We ran r2SCAN+rVV10 on F6 Ge1 Pt1 [C2/m, monoclinic] and found that its pressure derivative of the band gap is 3.8 meV/GPa, its calculated slope of Eg versus the natural logarithm of volume is -0.13 eV, its calculated change in the smallest direct energy gap per unit volumetric strain is -0.33 eV and its inverse volume compressibility is 33.3 GPa.
We ran r2SCAN on olivine-type NaErGeO4 (remark: 4f levels left out) and found that its pressure derivative of the band gap is 34.5 meV/GPa, its calculated slope of Eg versus the natural logarithm of volume is -3.49 eV, its calculated change in the smallest direct energy gap per unit volumetric strain is -3.93 eV and its inverse volume compressibility is 101 GPa.
We ran r2SCAN+rVV10 on C12H22N6O10 [P-1, triclinic] and found that its pressure derivative of the band gap is 0.4 meV/GPa, its calculated slope of Eg versus the natural logarithm of volume is 0.00 eV, its calculated change in the smallest direct energy gap per unit volumetric strain is -0.11 eV and its inverse volume compressibility is 13.1 GPa.
We ran r2SCAN+rVV10 on C8H10BrNO [P-1, triclinic] and found that its pressure derivative of the band gap is -20.5 meV/GPa, its calculated slope of Eg versus the natural logarithm of volume is 0.32 eV, its calculated change in the smallest direct energy gap per unit volumetric strain is 0.30 eV and its inverse volume compressibility is 15.8 GPa.
When C3H12NNaO8P2 [P-1, triclinic] is calculated with r2SCAN+rVV10, the pressure derivative of the band gap is 116 meV/GPa, the calculated slope of Eg versus the natural logarithm of volume is -3.51 eV, the calculated change in the smallest direct energy gap per unit volumetric strain is -3.57 eV and the inverse volume compressibility is 30.2 GPa.
We ran r2SCAN+U on Ba4 Fe2 O10 Pt1 [Cmce, orthorhombic] and found that its pressure derivative of the band gap is 11.3 meV/GPa, its calculated slope of Eg versus the natural logarithm of volume is -1.16 eV, its calculated change in the smallest direct energy gap per unit volumetric strain is -1.34 eV, its normalized volume derivative of the magnetic moment, (V/M)(dM/dV) is 0.21 and its inverse volume compressibility is 103 GPa.
When C5H10ClN3 [P21/c] is calculated with r2SCAN+rVV10, the pressure derivative of the band gap is -167 meV/GPa, the calculated slope of Eg versus the natural logarithm of volume is 2.40 eV, the calculated change in the smallest direct energy gap per unit volumetric strain is 1.90 eV and the inverse volume compressibility is 14.3 GPa.
When C9H9F3N2O3S [P21, monoclinic] is calculated with r2SCAN+rVV10, the pressure derivative of the band gap is -33.9 meV/GPa, the calculated slope of Eg versus the natural logarithm of volume is 0.52 eV, the calculated change in the smallest direct energy gap per unit volumetric strain is 0.48 eV and the inverse volume compressibility is 15.4 GPa.
We ran r2SCAN on K3 O9 S3 Sb7 [P63, hexagonal] and found that its pressure derivative of the band gap is -25.9 meV/GPa, its calculated slope of Eg versus the natural logarithm of volume is 0.74 eV, its calculated change in the smallest direct energy gap per unit volumetric strain is 1.06 eV and its inverse volume compressibility is 28.7 GPa.
We ran r2SCAN+rVV10 on F8 Ge2 Si1 [C2/m, monoclinic] and found that its pressure derivative of the band gap is -20.2 meV/GPa, its calculated slope of Eg versus the natural logarithm of volume is 0.41 eV, its calculated change in the smallest direct energy gap per unit volumetric strain is 0.20 eV and its inverse volume compressibility is 20.4 GPa.
We ran r2SCAN on C1 Er2 N2 O2 [P-3m1, trigonal] (remark: 4f levels left out) and found that its pressure derivative of the band gap is 13.6 meV/GPa, its calculated slope of Eg versus the natural logarithm of volume is -1.90 eV, its calculated change in the smallest direct energy gap per unit volumetric strain is -2.10 eV and its inverse volume compressibility is 140 GPa.
We ran r2SCAN+rVV10 on Au1 Bi2 Cs1 K4 [P63/mmc, hexagonal] and found that its pressure derivative of the band gap is 141 meV/GPa, its calculated slope of Eg versus the natural logarithm of volume is -2.10 eV, its calculated change in the smallest direct energy gap per unit volumetric strain is -2.26 eV and its inverse volume compressibility is 14.9 GPa.
We ran r2SCAN on ordered Sn0.5Ge0.5F3 [Fm-3m, cubic] and found that its pressure derivative of the band gap is -88.0 meV/GPa, its calculated slope of Eg versus the natural logarithm of volume is 5.14 eV, its calculated change in the smallest direct energy gap per unit volumetric strain is 5.04 eV and its inverse volume compressibility is 58.4 GPa.
We ran r2SCAN+rVV10 on ordered Ba0.5Sr0.5Sb [P-62m, hexagonal] and found that its pressure derivative of the band gap is -2.8 meV/GPa, its calculated slope of Eg versus the natural logarithm of volume is 0.10 eV, its calculated change in the smallest direct energy gap per unit volumetric strain is 0.23 eV and its inverse volume compressibility is 33.7 GPa.
We ran r2SCAN on Al1 Ca2 Ge1 P1 [P21/m, monoclinic] and found that its pressure derivative of the band gap is -21.7 meV/GPa, its calculated slope of Eg versus the natural logarithm of volume is 1.17 eV, its calculated change in the smallest direct energy gap per unit volumetric strain is 1.17 eV and its inverse volume compressibility is 53.8 GPa.
We ran r2SCAN+U on Co1 Cr2 Mn1 O6 [R3, rhombohedral] and found that its pressure derivative of the band gap is 7.4 meV/GPa, its calculated slope of Eg versus the natural logarithm of volume is -1.61 eV, its calculated change in the smallest direct energy gap per unit volumetric strain is -1.65 eV, its normalized volume derivative of the magnetic moment, (V/M)(dM/dV) is 0.35 and its inverse volume compressibility is 219 GPa.
We ran r2SCAN+rVV10 on CH3KN2O [Pbca, orthorhombic] and found that its pressure derivative of the band gap is 145 meV/GPa, its calculated slope of Eg versus the natural logarithm of volume is -3.62 eV, its calculated change in the smallest direct energy gap per unit volumetric strain is -3.62 eV and its inverse volume compressibility is 24.9 GPa.
We ran r2SCAN+rVV10 on C5H7CdCl2N3O3 [P-1, triclinic] and found that its pressure derivative of the band gap is -119 meV/GPa, its calculated slope of Eg versus the natural logarithm of volume is 2.05 eV, its calculated change in the smallest direct energy gap per unit volumetric strain is 1.96 eV and its inverse volume compressibility is 17.3 GPa.
We ran r2SCAN on Al2 Ca1 F8 [C2/c, monoclinic] and found that its pressure derivative of the band gap is 65.7 meV/GPa, its calculated slope of Eg versus the natural logarithm of volume is -2.09 eV, its calculated change in the smallest direct energy gap per unit volumetric strain is -2.29 eV and its inverse volume compressibility is 31.8 GPa.
When Sm2Zr2O7 (samarium zirconate) [Fd-3m, cubic] is calculated with r2SCAN (remark: 4f levels left out), the pressure derivative of the band gap is -6.6 meV/GPa, the calculated slope of Eg versus the natural logarithm of volume is 1.17 eV, the calculated change in the smallest direct energy gap per unit volumetric strain is 1.55 eV and the inverse volume compressibility is 178 GPa. In the lab, Sm2Zr2O7 (Fd-3m) shows a bulk modulus of 173 GPa (ultrasonic pulse-echo).
When Cr1 P1 S3 Se1 [C2/m, monoclinic] is calculated with r2SCAN+rVV10, the pressure derivative of the band gap is -32.1 meV/GPa, the calculated slope of Eg versus the natural logarithm of volume is 0.84 eV, the calculated change in the smallest direct energy gap per unit volumetric strain is 0.84 eV, the normalized volume derivative of the magnetic moment, (V/M)(dM/dV) is 0.17 and the inverse volume compressibility is 26.2 GPa.
When Ca1 O12 P4 V1 [C2/c, monoclinic] is calculated with r2SCAN+U, the pressure derivative of the band gap is -44.2 meV/GPa, the calculated slope of Eg versus the natural logarithm of volume is 2.23 eV, the calculated change in the smallest direct energy gap per unit volumetric strain is 2.18 eV, the normalized volume derivative of the magnetic moment, (V/M)(dM/dV) is 0.00 and the inverse volume compressibility is 50.4 GPa.
We ran r2SCAN+rVV10 on GePTe [Pnna] and found that its pressure derivative of the band gap is -302 meV/GPa, its calculated slope of Eg versus the natural logarithm of volume is 4.06 eV, its calculated change in the smallest direct energy gap per unit volumetric strain is 1.93 eV and its inverse volume compressibility is 13.5 GPa.
When Bi3 O7 Sb1 [C2221, orthorhombic] is calculated with r2SCAN, the pressure derivative of the band gap is 24.0 meV/GPa, the calculated slope of Eg versus the natural logarithm of volume is -3.04 eV and the inverse volume compressibility is 127 GPa.
When F6 Hg1 Ni1 [R-3, rhombohedral] is calculated with r2SCAN+U, the pressure derivative of the band gap is 24.8 meV/GPa, the calculated slope of Eg versus the natural logarithm of volume is -0.92 eV, the calculated change in the smallest direct energy gap per unit volumetric strain is -0.92 eV and the inverse volume compressibility is 37.1 GPa.
When Mg3 Se2 Te1 [Cc, monoclinic] is calculated with r2SCAN+rVV10, the pressure derivative of the band gap is 90.2 meV/GPa, the calculated slope of Eg versus the natural logarithm of volume is -4.17 eV, the calculated change in the smallest direct energy gap per unit volumetric strain is -4.35 eV and the inverse volume compressibility is 46.3 GPa.
We ran r2SCAN on Ca1 Ge1 Mg3 N4 [Cm, monoclinic] and found that its pressure derivative of the band gap is 30.2 meV/GPa, its calculated slope of Eg versus the natural logarithm of volume is -3.59 eV, its calculated change in the smallest direct energy gap per unit volumetric strain is -3.69 eV and its inverse volume compressibility is 119 GPa.
We ran r2SCAN on CdZn3O4 [P3m1] and found that its pressure derivative of the band gap is -2.5 meV/GPa, its calculated slope of Eg versus the natural logarithm of volume is 0.33 eV, its calculated change in the smallest direct energy gap per unit volumetric strain is 0.33 eV and its inverse volume compressibility is 133 GPa.
When B2 Co1 Cu2 O6 [P21/c, monoclinic] is calculated with r2SCAN+U, the pressure derivative of the band gap is -27.0 meV/GPa, the calculated slope of Eg versus the natural logarithm of volume is 2.42 eV, the calculated change in the smallest direct energy gap per unit volumetric strain is 2.27 eV, the normalized volume derivative of the magnetic moment, (V/M)(dM/dV) is 0.03 and the inverse volume compressibility is 89.6 GPa.
We ran r2SCAN on CdO [P63/m] and found that its pressure derivative of the band gap is 0.2 meV/GPa, its calculated slope of Eg versus the natural logarithm of volume is -0.02 eV, its calculated change in the smallest direct energy gap per unit volumetric strain is -0.02 eV and its inverse volume compressibility is 81.2 GPa. In the lab, CdO (Fm-3m) shows a bulk modulus of 140 GPa.
We ran r2SCAN on Nb2O2F3 [C2/c] and found that its pressure derivative of the band gap is 1.0 meV/GPa, its calculated slope of Eg versus the natural logarithm of volume is -0.10 eV, its calculated change in the smallest direct energy gap per unit volumetric strain is -0.14 eV, its normalized volume derivative of the magnetic moment, (V/M)(dM/dV) is 0.01 and its inverse volume compressibility is 103 GPa.
We ran r2SCAN+U on MnNbO4 [P2/c] and found that its pressure derivative of the band gap is -10.3 meV/GPa, its calculated slope of Eg versus the natural logarithm of volume is 1.89 eV, its calculated change in the smallest direct energy gap per unit volumetric strain is 1.89 eV, its normalized volume derivative of the magnetic moment, (V/M)(dM/dV) is 0.31 and its inverse volume compressibility is 184 GPa.